C4H9ClO2S (P21/c): theory against experiment

Volume. Calculations give 9.96 Å³/atom with r²SCAN+rVV10. Measurements give 10.38 Å³/atom (130 K, diffraction).